Calculated properties

Formula & Space group & Theory & Mean atomic volume [Å^3/atom] & experiment \\
\hline
NaH$_3$SeO$_5$ & Cc, monoclinic & MACE-MPA-0 (machine-learned potential) & 12.5 & - \\
AlGaAs$_2$ & Cm, monoclinic & PET-MAD-S 1.6+D3(BJ) (machine-learned potential) & 22.5 & - \\
Al$_2$Ga$_2$As$_3$P & Pm, monoclinic & WC & 22.6 & - \\
zinc-blende InAs & F-43m & PET-OMat-S (machine-learned potential) & 29.7 & volume = 27.79 Å³/atom (diffraction) \\
thiogallate-type cadmium aluminum selenide & - & PET-OMAD-S+D3(BJ) (machine-learned potential) & 24.1 & volume = 25.20 Å³/atom (diffraction) \\
Ti2NbCo4Al5 & Pm & DFT (PBEsol) & 13.4 & - \\
AlB$_3$N$_3$P & Cm, monoclinic & DFT (PBEsol) & 9.9 & - \\
VTaO4 & Cmmm & SevenNet-l3i5 (machine-learned potential) & 11.5 & - \\